Calculated properties

[GGA-PBEsol] (010)-oriented Al₅PAs₃Sb surface (space group Imm2, orthorhombic), 4.1 Å film: conduction band minimum below the vacuum level = 3.7 eV
[GGA-PBEsol] (110)-oriented zinc-blende ZnS surface (space group F4̄3m, cubic), 11.4 Å film: conduction band minimum below the vacuum level = 3.7 eV; vs observed: electron affinity = 3.8 eV ((110) face, photoemission ionisation energy minus band gap)
[GGA-PBEsol] (0001)-oriented β-tritin tetranitride surface, 5.2 Å film: conduction band minimum below the vacuum level = 5.6 eV
[MS2] (110)-oriented cubic strontium difluoride surface, 12.0 Å film: conduction band minimum below the vacuum level = 0.6 eV
[PBEsol+U] anatase TiO2 (space group I41/amd), (110) surface, 4.0 Å film: conduction band minimum below the vacuum level = 3.7 eV; vs observed: TiO2 (anatase, I41/amd): electron affinity = 3.9 eV
[PBE0@PBE] (112̄0)-oriented wurtzite aluminium arsenide surface (space group P6₃mc, hexagonal), 4.0 Å film: conduction band minimum below the vacuum level = 3.1 eV; vs observed: AlAs (zincblende, F-43m): electron affinity = 3.5 eV (298 K)
[PBE+D3(BJ)] In₂TeSe (space group Cm, monoclinic), ultrathin sheet, 2 layers (remark: doubtful): conduction band minimum below the vacuum level = 4.3 eV
[r²SCAN] (112̄0)-oriented LiCuS surface (space group P6₃/mmc, hexagonal), 3.9 Å film: conduction band minimum below the vacuum level = 1.5 eV
[HSE] (112̄0)-oriented lithium metaantimonate surface (space group R3̄, rhombohedral), 10.4 Å film: conduction band minimum below the vacuum level = 4.6 eV
[GGA-PBEsol] (112̄0)-oriented GaAl₂N₃ surface (space group P3m1, trigonal), 4.7 Å film: conduction band minimum below the vacuum level = 3.9 eV
[HSEsol] (112̄0)-oriented KO₃Br surface (space group R3m, rhombohedral), 5.9 Å film: conduction band minimum below the vacuum level = 1.7 eV
[HSE06@PBE] (001)-oriented B1 lead monotelluride surface, 6.4 Å film: conduction band minimum below the vacuum level = 3.1 eV; vs observed: PbTe (cubic, Fm-3m): electron affinity = 4.6 eV (298 K)
[MS2] (110)-oriented B1 calcium monoselenide surface, 10.4 Å film: conduction band minimum below the vacuum level = 2.3 eV; vs observed: CaSe (Fm-3m): electron affinity = 2.32 eV (temperature dependence of conductivity and thermionic emission)
[WC] (112̄0)-oriented InGaNAs surface (space group R3m, rhombohedral), 3.8 Å film: conduction band minimum below the vacuum level = 3.5 eV
[HSE06@PBE] GaAl3N4 (space group Cm), (010) surface, 6.3 Å film: conduction band minimum below the vacuum level = 2.9 eV
[GGA-PBE] (112̄0)-oriented Sn₄GeSeTe₄ surface (space group R3m, rhombohedral), 8.8 Å film: conduction band minimum below the vacuum level = 4.0 eV